First-principles data

At the r2SCAN level, TiCo4Ge3 in I4/mmm (+2.4% biaxial strain in the (001) plane, other dimensions held) shows a calculated E_gap of 0.00 eV.
At the PBE0 level, AgReO4 in I41cd (remark: doubtful: the cell isn't fully relaxed) shows a calculated smallest valence-to-conduction band gap at the same k-point of 5.114 eV, a G_Hill of 5.45 GPa, a Hill-averaged Young's modulus of 15.08 GPa, a c11 of 23.42 GPa, a c12 of 13.49 GPa and a c13 of 28.13 GPa.
At the HSE06 level, B₃N₅Sb₂ in I4̄m2 shows a calculated E_gap of 0.00 eV.
According to BEEF-vdW, AuPt₃Sn₈ in R3̄ has an average DOS within approximately ±0.4 eV of the Fermi level of 0.494 states/eV per atom.
At the PBEsol level, La₂NiPb₂Pd in P6̄m2 shows a density of 9.908 g/cm³, a mean NN distance of 2.924 Å, a unit-cell parameter a of 4.747 Å, a unit-cell parameter c of 7.363 Å and a mean bond length between the Pb site and its 3 nearest neighbours of 2.741 Å.
According to HSE06, AlCuScSe₂Te₂ in C2 (remark: doubtful: it includes the strain energy of another functional's geometry) has a heat of formation of -0.79 eV per atom.
According to MACE-MPA-0 (machine-learned potential), Nb₂SSeTe₂ in P3m1 (P3m1-ordered, unlike-pair fraction 31%) (remark: doubtful: it includes the strain energy of another functional's geometry) has a relative energy taking the P3m1 atomic ordering with 8% unlike-species pairs as zero of -0.235 meV/atom.
At the r²SCAN+D3(BJ) level, C₆H₂F₄ in P2₁/c (at 8 GPa) (remark: without LO-TO splitting) shows a top zone-centre optical mode of 3334 cm^-1.
According to HSE06, GeO₂Sr₂Te₂ in C2/m (at 1.5 GPa) has a calculated smallest valence-to-conduction band gap at the same k-point of 1.484 eV.
According to v2-sregTM, CrSn2O6 in P42/mnm (-2.4% uniaxial strain along [110], other dimensions held) has a highest spin magnetic moment among all atomic sites of 1.937 μ_B and a median optical transition energy of 5.019 eV.
At the MS0 level, O₈PbZn₇ in P3m1 (remark: doubtful: it includes the strain energy of another functional's geometry) shows a heat of formation of -1.38 eV per atom.
At the DD-r²SCANH level, O₄SnZn₂ in I4̄2d (at 2.5 GPa) shows a calculated smallest valence-to-conduction band gap at the same k-point of 3.371 eV.
Measurements on unstrained Ba2O5W (Pnma) find a band gap of 3.9 eV (powder, UV-vis diffuse reflectance). At the CAM-B3LYP level, Ba₂O₅W in Pnma (strained +2.25% in shear between [001] and [100]) shows a calculated smallest valence-to-conduction band gap at the same k-point of 7.529 eV.
At the MACE-MPA-0 (machine-learned potential) level, Co₄Cu₃ in I4/mmm (in the unit cell of Co₄Pt₃) shows a B0 of 75 GPa.
Experimentally, CdSe (hexagonal, P63mc) has a density of 5.655 g/cm³ (single crystal, 298 K). At the PBEsol level, CdSe in P6₃/mmc shows a density of 6.997 g/cm³, a mean NN distance of 2.832 Å, a unit-cell parameter a of 3.993 Å, a unit-cell parameter c of 6.580 Å and a mean bond length between the Cd site and its 6 nearest neighbours of 2.832 Å.
At the SevenNet-l3i5 (machine-learned potential) level, CoTi₆W₅ in Immm shows a heat of formation of -0.19 eV per atom.
According to HSE06, Ag₂MgS₄Sn in I4̄2m has a calculated smallest valence-to-conduction band gap at the same k-point of 1.675 eV.
According to optB88-vdW, Pd₅SiTa in P4/mmm has a B0 of 183 GPa.
At the GFN1-xTB (tight binding) level, AuCu₇ in P6̄m2 shows a softest optical mode frequency at q = 0 (negative if unstable) of 57.99 cm^-1.
According to LDA, DyPbPt in F4̄3m (in the unit cell of DyAuPb) has a net magnetic moment μ of 1.67 μB/atom.
At the PET-OMat-S (machine-learned potential) level, NbTa₈ in I4/mmm shows a G_Hill of 31.64 GPa, a Hill-averaged Young's modulus of 89.82 GPa, a c11 of 227.7 GPa, a c12 of 164.6 GPa, a c13 of 164.3 GPa and a c33 of 228.1 GPa.
At the PBEsol level, CdHg₃Te₇Zn₃ in R3m (biaxially strained by -2.4% in the (0001) plane) shows a calculated E_gap of 0.00 eV.
According to r2SCAN, Al₂NP in Pmn2₁ has a mean atomic volume of 14.6 Å³ per atom.
At the PBEsol level, CrFe5Zn2 in I4/mmm (remark: doubtful; without LO-TO splitting) shows a top zone-centre optical mode of 278 cm^-1.